DFT results

Fe2Hf3Si4 (space group C2/m) / DFT-r2SCAN / length of lattice vector a: 9.723 Å / cell parameter along the b axis: 3.902 Å / unit cell dimension c: 7.445 Å / D_calc: 9.425 g/cm^3 / average nearest-neighbor distance: 2.394 Å / ∠(a, c) of the conventional cell: 108.7 degrees
chrysene (C18H12), at p = 2 GPa / HSE06+D3 / length of lattice vector a: 21.99 Å / cell parameter along the b axis: 5.816 Å / unit cell dimension c: 7.983 Å / D_calc: 1.497 g/cm^3 / average nearest-neighbor distance: 1.145 Å / d_min(C–first shell): 1.077 Å [observed: C18H12 (C2/c): b = 6.196 Å (X-ray diffraction, on the paper's own axes)]
V3GeN (space group Cmcm), +1.2% biaxial strain in the (001) plane / DFT-r2SCAN / length of lattice vector a: 3.066 Å / cell parameter along the b axis: 10.15 Å / unit cell dimension c: 7.656 Å / D_calc: 6.677 g/cm^3 / average nearest-neighbor distance: 2.104 Å / d_min(V–first shell): 1.952 Å
NbWSe2Te2 (space group P3m1), -0.5% biaxial strain in the (0001) plane / r2SCAN+rVV10 / length of lattice vector a: 3.484 Å / unit cell dimension c: 27.25 Å / D_calc: 7.998 g/cm^3 / average nearest-neighbor distance: 2.647 Å / d_min(Te–first shell): 2.715 Å / longest Te bond length in the first coordination shell: 2.791 Å
Ga4HgInSe8 (space group No. 111) / DFT-r2SCAN / length of lattice vector a: 5.628 Å / unit cell dimension c: 11.80 Å / D_calc: 5.448 g/cm^3 / average nearest-neighbor distance: 2.489 Å
Mo2Ag3Co3 (space group Amm2) / DFT-PBEsol / length of lattice vector a: 4.313 Å / cell parameter along the b axis: 5.344 Å / unit cell dimension c: 9.715 Å / D_calc: 10.27 g/cm^3 / average nearest-neighbor distance: 2.471 Å / d_min(Mo–first shell): 2.293 Å
Bi2O2Te (space group No. 139) / DFT-r2SCAN / length of lattice vector a: 3.989 Å / unit cell dimension c: 12.79 Å / D_calc: 9.426 g/cm^3 / average nearest-neighbor distance: 2.561 Å [observed: a = 3.98, c = 12.7 Å (tetragonal layered)]
Au2YZn5 (space group No. 71), (001) plane strained biaxially by -0.75% / DFT-r2SCAN / length of lattice vector a: 3.695 Å / cell parameter along the b axis: 7.417 Å / unit cell dimension c: 10.21 Å / D_calc: 9.608 g/cm^3 / average nearest-neighbor distance: 2.634 Å / d_min(Au–first shell): 2.558 Å
UCoP2 (space group P4/nmm) / DFT-PBEsol / length of lattice vector a: 3.647 Å / unit cell dimension c: 9.081 Å / D_calc: 9.871 g/cm^3 / average nearest-neighbor distance: 2.467 Å
D019 MoCo3 (space group P63/mmc) / DFT-PBEsol / length of lattice vector a: 5.040 Å / unit cell dimension c: 4.029 Å / D_calc: 10.22 g/cm^3 / average nearest-neighbor distance: 2.462 Å / d_min(Mo–first shell): 2.510 Å / longest Mo bond length in the first coordination shell: 2.520 Å [observed: a = 5.13 Å (Ni3Sn type)]
CrMoNi2Ti4 (space group No. 123) / DFT-r2SCAN / length of lattice vector a: 4.334 Å / unit cell dimension c: 5.990 Å / D_calc: 6.743 g/cm^3 / average nearest-neighbor distance: 2.631 Å
ordered Zr0.75Ti0.25Pd3 (space group No. 164) / DFT-r2SCAN / length of lattice vector a: 5.612 Å / unit cell dimension c: 9.206 Å / D_calc: 10.57 g/cm^3 / average nearest-neighbor distance: 2.793 Å
TaFe (space group Pm-3m), spins parallel / DFT-PBEsol / length of lattice vector a: 3.027 Å / D_calc: 14.18 g/cm^3 / average nearest-neighbor distance: 2.621 Å
Al2CoCu2 (space group No. 139) / DFT-PBEsol / length of lattice vector a: 2.926 Å / unit cell dimension c: 13.84 Å / D_calc: 6.729 g/cm^3 / average nearest-neighbor distance: 2.479 Å
Al2Au2C3 (space group No. 160), at p = 3 GPa / DFT-r2SCAN / length of lattice vector a: 3.372 Å / unit cell dimension c: 27.94 Å / D_calc: 8.761 g/cm^3 / average nearest-neighbor distance: 1.994 Å / d_min(Al–first shell): 1.953 Å / longest Al bond length in the first coordination shell: 2.101 Å
FePtRhV (space group No. 47), at p = 12 GPa / DFT-PBEsol (remark: doubtful) / length of lattice vector a: 3.636 Å / cell parameter along the b axis: 3.684 Å / unit cell dimension c: 3.747 Å / D_calc: 13.39 g/cm^3 / average nearest-neighbor distance: 2.588 Å / d_min(V–first shell): 2.588 Å
CFeGaSc2 (space group No. 123) / DFT-r2SCAN / length of lattice vector a: 4.532 Å / unit cell dimension c: 3.625 Å / D_calc: 5.074 g/cm^3 / average nearest-neighbor distance: 2.212 Å
Ta2WCo9 (space group R3m) / DFT-r2SCAN / length of lattice vector a: 5.087 Å / unit cell dimension c: 18.50 Å / D_calc: 12.93 g/cm^3 / average nearest-neighbor distance: 2.459 Å
C12H4F4I2O2 (space group P-1) / r2SCAN+D3(BJ) / length of lattice vector a: 5.817 Å / cell parameter along the b axis: 6.088 Å / unit cell dimension c: 9.672 Å / D_calc: 2.566 g/cm^3 / average nearest-neighbor distance: 1.300 Å [observed: a = 5.778, b = 6.354, c = 10.013 Å (single crystal, 296 K, single-crystal X-ray diffraction, on the paper's own axes)]
CuPd2Pt3 (space group No. 164) / DFT-r2SCAN / length of lattice vector a: 2.743 Å / unit cell dimension c: 13.48 Å / D_calc: 16.29 g/cm^3 / average nearest-neighbor distance: 2.687 Å / d_min(Pd–first shell): 2.743 Å / longest Pd bond length in the first coordination shell: 2.819 Å
Ir3Sn4 (space group No. 12), -1.2% [100] uniaxial strain / DFT-PBEsol / length of lattice vector a: 12.32 Å / cell parameter along the b axis: 4.198 Å / unit cell dimension c: 5.546 Å / D_calc: 12.64 g/cm^3 / average nearest-neighbor distance: 2.660 Å / d_min(Sn–first shell): 2.618 Å
Ge2O6Sn3Zn (space group No. 99), at p = 2 GPa / r2SCAN+rVV10 / length of lattice vector a: 3.720 Å / unit cell dimension c: 12.91 Å / D_calc: 6.159 g/cm^3 / average nearest-neighbor distance: 2.082 Å / d_min(Ge–first shell): 2.081 Å / longest Ge bond length in the first coordination shell: 2.087 Å
CdHfO3 (space group No. 148) / DFT-HSE06 / length of lattice vector a: 5.502 Å / unit cell dimension c: 15.03 Å / D_calc: 8.572 g/cm^3 / average nearest-neighbor distance: 2.078 Å
Cs4Li3AgTi2Te8 (space group C2), -1% biaxial strain in the (001) plane / DFT-r2SCAN / length of lattice vector a: 13.10 Å / cell parameter along the b axis: 13.27 Å / unit cell dimension c: 8.277 Å / D_calc: 4.465 g/cm^3 / average nearest-neighbor distance: 2.937 Å / d_min(Te–first shell): 2.618 Å
ordered Sn0.625Ge0.375O (space group No. 99) / rev-vdW-DF2 / length of lattice vector a: 3.756 Å / unit cell dimension c: 18.73 Å / D_calc: 5.904 g/cm^3 / average nearest-neighbor distance: 2.164 Å / d_min(Sn–first shell): 2.218 Å / longest Sn bond length in the first coordination shell: 2.231 Å
W7Co6 (space group R-3m), +2.4% biaxial strain in the (10-10) plane / DFT-r2SCAN / length of lattice vector a: 4.728 Å / unit cell dimension c: 26.36 Å / D_calc: 15.68 g/cm^3 / average nearest-neighbor distance: 2.480 Å / d_min(Co–first shell): 2.321 Å / longest Co bond length in the first coordination shell: 2.988 Å
CaF6Mn (space group No. 148) / DFT-r2SCAN / length of lattice vector a: 5.142 Å / unit cell dimension c: 14.27 Å / D_calc: 3.187 g/cm^3 / average nearest-neighbor distance: 1.869 Å / shortest Mn nearest-neighbor distance: 1.811 Å [observed: a = 5.21, c = 14.13 Å (LiSbF6 type), density 3.07 g/cm³ (LiSbF6 type, powder, X-ray density)]
Co3FeTi4 (space group No. 123) / DFT-PBEsol / length of lattice vector a: 2.922 Å / unit cell dimension c: 11.77 Å / D_calc: 7.005 g/cm^3 / average nearest-neighbor distance: 2.535 Å
ordered Ga0.625Al0.375Te0.375Se0.625 (space group No. 156) / HSE06+D3 / length of lattice vector a: 3.876 Å / unit cell dimension c: 33.77 Å / D_calc: 4.563 g/cm^3 / average nearest-neighbor distance: 2.501 Å / d_min(Te–first shell): 2.611 Å / longest Te bond length in the first coordination shell: 2.613 Å
FeIn2S4 (space group I-4) / DFT-r2SCAN / length of lattice vector a: 5.579 Å / unit cell dimension c: 10.99 Å / D_calc: 4.016 g/cm^3 / average nearest-neighbor distance: 2.378 Å / d_min(Fe–first shell): 2.336 Å / longest Fe bond length in the first coordination shell: 2.336 Å [observed: FeIn2S4 (indite, Fd-3m): density 4.67 g/cm³]
AlCu3Nb2 (space group No. 194) / DFT-PBEsol / length of lattice vector a: 4.928 Å / unit cell dimension c: 7.888 Å / D_calc: 8.077 g/cm^3 / average nearest-neighbor distance: 2.547 Å
HfO6PtSr2 (space group No. 12), at p = 10 GPa / DFT-HSE06 / length of lattice vector a: 9.641 Å / cell parameter along the b axis: 5.543 Å / unit cell dimension c: 5.628 Å / D_calc: 8.752 g/cm^3 / average nearest-neighbor distance: 2.076 Å / d_min(Sr–first shell): 2.478 Å